Simulation summary

Calculations on tetragonal Nb7Ga24Bi (space group P4/mmm, tetragonal) with r²SCAN yield a bulk modulus of 121 GPa.

Calculations on orthorhombic CuSe3Br (space group Pmna, orthorhombic) with HSE06 with spin-orbit coupling where it matters, at 300 K yield a density-of-states mass of the holes in HSE06 of 1.15 mₑ.

With r2SCAN+rVV10, we obtain for a (211)-oriented tetragonal Th2Ge surface (space group I4/mcm, tetragonal) a surface energy of 1.53 J/m².

Calculations on orthorhombic BiCd2VO6 (space group Cmc21, orthorhombic) with G0W0 with spin-orbit coupling yield a computed band gap of 3.88 eV. As measured, it has a band gap of 2.78 eV (powder, 295 K, diffuse reflectance).

Calculations on monoclinic Ca3In2Br8 (space group C2/m, monoclinic) with r2SCAN+U, scaled to measurement yield an energy of Mn²⁺'s emission from r2SCAN+U of 1.98 eV.

Calculations on tetragonal PrMg2Au4 (space group I4/mmm, tetragonal) with r²SCAN yield a density of 11.62 g/cm³, an energy above competing phases of -11 meV/atom and a states at Fermi level of 0.42 per eV per atom.

Calculations on orthorhombic nickel monosilicide (space group Pnma, orthorhombic) with revTPSS yield an energy of formation of -0.58 eV per atom. Measurements on it find a formation enthalpy of -89.6 kJ/mol (298 K).

With r²SCAN, we obtain for Cu in an interstitial position in monoclinic aluminum tantalate (space group C2/m, monoclinic) a change of the cell's net moment with one Cu atom added of 1 μB.

With r2SCAN+rVV10, we obtain for tetragonal Hg2AuAlSe4 (space group I-42m, tetragonal) a computed band gap of 0.00 eV.

Calculations on trigonal CaAs2O6 (space group P-31m, trigonal) with r2SCAN+rVV10 yield a density of 4.64 g/cm³, an energy above competing phases of -84 meV/atom and a cohesive energy of 4.82 eV/atom.

With DD-r2SCANH with spin-orbit coupling, we obtain for spinel ZnGa2O4 (space group Fd-3m) a computed band gap of 5.64 eV.

With r2SCAN+rVV10, we obtain for orthorhombic LuRhGe (space group Pnma, orthorhombic) a volume of 17.6 Å³ per atom. Experimentally, it has a volume of 17.73 Å³/atom (diffraction).

Calculations on monoclinic YMnW2O8 (space group P2/c, monoclinic) with r2SCANh yield a net moment of 0.33 μB per atom.

Calculations on a (110)-oriented cubic Ta2MoOs surface (space group Fm-3m, cubic) with r²SCAN yield a surface energy of 3.21 J/m².

Calculations on P in an interstitial position in rhombohedral Mn3C2 (space group R-3c, rhombohedral) with r²SCAN (remark: with one C atom pushed out of its site) yield a volume that one added P atom takes up of 11.9 Å³.

With r2SCANh, we obtain for Zn15PdO16 (space group Cm) a computed band gap of 1.49 eV.

Calculations on monoclinic Cu5Nb24S40 (space group Cm, monoclinic) with r²SCAN yield a density of 5.05 g/cm³, an energy above competing phases of 60 meV/atom, a cohesive energy of 5.41 eV/atom and a states at Fermi level of 0.24 per eV per atom.

Calculations on HfZn4 (space group I4/m) with r²SCAN yield a surface energy of the lowest termination of the easiest face of 0.75 J/m² and a work function of the lowest termination of the easiest face of 4.31 eV.

Calculations on tetragonal ScVSi (space group P4/nmm, tetragonal) with r²SCAN yield an energy of formation of -0.69 eV per atom.

Calculations on orthorhombic Sr2ZnS3 (space group Pnma, orthorhombic) with r²SCAN yield a shear modulus of 32 GPa and a Young's modulus of 79 GPa.

Calculations on a (010)-oriented monoclinic HfVO4 surface (space group C2/m, monoclinic) (on: cation) with r²SCAN (remark: with the H2O split) yield an adsorption energy of H2O on a metal or metalloid ion less that of NH3 of -0.11 eV.

With r2SCAN+rVV10, we obtain for a neutral Ag vacancy in AgScSe2 (space group P-3m1) (Ag-rich) a defect formation energy of 0.25 eV.

Calculations on Gd2WO6 (space group P212121) with HSE06 yield a computed band gap of 4.95 eV.

With r²SCAN, we obtain for the (111) facet of vuorelainenite (MnV2O4) a surface energy of 1.53 J/m².